First-principles data

Within PBE, Ti3VO8 (#115) (uniaxial strain ∥ [001]: +1.6%, transverse dimensions constant) is found to have a magnetic moment per atom of 0.08 μB per atom.

HfZrCN (#160) (-2.4% biaxial strain in (0001), no Poisson relaxation) was studied in PBEsol, where its average DOS within approximately ±0.2 eV of the Fermi level equals 0.236 states/eV per atom, its Fermi-surface average of v_F equals 8.664 10⁵ m/s, its elastic strain energy equals 29.50 meV per atom and its ⟨σ_∥⟩ (tension positive) equals -17.05 GPa.

VHfTaTe6 (#156) was studied in PBE+D3(BJ), where its magnetic moment per atom equals 0.14 μB per atom.

Co4GeSi3 (R3) was studied in GFN1-xTB (tight binding), where its lowest ω_opt(Γ) (< 0 if imaginary) equals 144.5 1/cm.

Within PBE, ordered K0.5Li0.5BiO3 (#155) is found to have a formation enthalpy of -1.07 eV per atom.

Within PBE+D3, barium diselenide (BaSe2) (#139) (remark: without LO-TO splitting) is found to have a highest-frequency Γ mode without LO–TO splitting of 260 1/cm.

A 2D sheet of molybdenum(IV) telluride (MoTe2) was studied in PW91, where its average in-plane Young's modulus of the sheet equals 78.25 N/m.

Within PET-MAD-S 1.6 (machine-learned potential), LiLu4AlSe8 (#216) (+2.4% biaxial strain in (110), no Poisson relaxation) is found to have an elastic strain energy of 11.04 meV per atom and a ⟨σ_∥⟩ (tension positive) of 2.755 GPa.

Within r2SCAN+D3(BJ), ordered W0.25Mo0.75S1.5Se0.5 (#8) (under biaxial strain of +3% in the (100) plane) is found to have a volume of 19.4 Å³/atom.

Within LDA, Pb5Ge2Si5 (#156) is found to have a formation enthalpy of 0.24 eV per atom.

MoCSi (#107) was studied in WC, where its computed E_g equals 0.00 eV.

GeSb2Se2Te2 (#44) was studied in r2SCAN, where its formation enthalpy equals -0.08 eV per atom.

ordered LiTa0.5Nb0.5O3 (#146) was studied in PBE (remark: doubtful), where its average electron effective mass equals 1.41 m_e.

Within GFN1-xTB (tight binding), ordered Ga0.4Al0.6P0.6As0.4 (#160) (under biaxial strain of -0.75% in the (0001) plane) is found to have an elastic strain energy of 1.126 meV per atom and a ⟨σ_∥⟩ (tension positive) of -1.100 GPa.

Within PBEsol, ordered Cd0.5Zn0.5Te (#156) (under biaxial strain of +1% in the (0001) plane) is found to have a hole conductivity effective mass (directional harmonic mean) of 0.155 m_e.

Within vdW-DF-C09, Co3Pt2Cu3Al8 (#25) (under biaxial strain of +2.4% in the (001) plane) (remark: doubtful: the smearing may have much effect on the result) is found to have a magnetic moment per atom of 0.04 μB per atom.

Experiment gives unstrained SnO2 (rutile, P42/mnm) an electron mass of 0.24 m_e. Within PBE, anatase-type SnO2 (I41/amd) (+2.4% biaxial strain in the (001) plane) is found to have an average electron effective mass of 0.23 m_e.

In3GaN3As (Pm) (-1.2% uniaxial strain along [100]) was studied in PBEsol, where its volume equals 16.9 Å³/atom.

HfZrN2 (P-6m2) was studied in PBEsol, where its average DOS within approximately ±0.2 eV of the Fermi level equals 0.259 states/eV per atom and its Fermi-surface average of v_F equals 4.816 10⁵ m/s.

Hf3Nb2N5 (#166) (pressurized to 3 GPa) was studied in MACE-MPA-0 (machine-learned potential), where its volume equals 11.3 Å³/atom.

ordered Mg0.25Zn0.75Se (#8) was studied in vdW-DF2, where its computed E_g equals 1.05 eV.

Within PBEsol, Cd2ZnF6 (#71) (pressurized to 3 GPa) (remark: doubtful) is found to have a hole conductivity effective mass (directional harmonic mean) of 3.313 m_e.

Measurements on TiFeO3 (R-3) find an ordered moment of 4 μB (ilmenite, for Fe). ilmenite TiFeO3 was studied in optB88-vdW, where its average DOS within approximately ±0.2 eV of the Fermi level equals 0.462 states/eV per atom, its spin polarization near the Fermi level equals -100 % and its highest spin moment of any atom equals 3.551 Bohr magnetons.

Within MACE-MPA-0+D3(BJ) (machine-learned potential), YAl3N4 (#65) is found to have a volume of 9.9 Å³/atom.

LiO4I (#88) was studied in revPBE, where its average electron effective mass equals 0.72 m_e.

delafossite copper indium oxide (#166) (under biaxial strain of -2% in the (0001) plane) was studied in PBEsol, where its lowest ω_opt(Γ) (< 0 if imaginary) equals 124.2 1/cm.

When CuAsSe2 (phase not stated) is measured, the formation enthalpy is -73.8 kJ/mol (298 K, EMF). CuAsSe2 (#160) was studied in PET-OMAD-S (machine-learned potential), where its formation enthalpy equals 0.04 eV per atom.

Within r2SCAN, Li2PdAg (#225) (remark: without LO-TO splitting) is found to have a highest-frequency Γ mode without LO–TO splitting of 410 1/cm.

Within AM05, β-BaCu2S2 is found to have an incompressibility of 75 GPa.

Experimentally, PdBi (P63/mmc) has a volume of 22.04 Å³/atom (diffraction). PdBi (#194) was studied in r2SCAN, where its volume equals 22.7 Å³/atom.

Within PBEsol, Ba2HfRuO6 (#225) is found to have a magnetic moment per atom of 0.20 μB per atom.

Within PBE+rVV10L, ordered GaTe0.25Se0.75 (#156) (uniaxial strain ∥ [11-20]: +2.4%, transverse dimensions constant) (remark: doubtful: the gap is so narrow that the bands may be inverted) is found to have a hole conductivity effective mass (directional harmonic mean) of 0.101 m_e.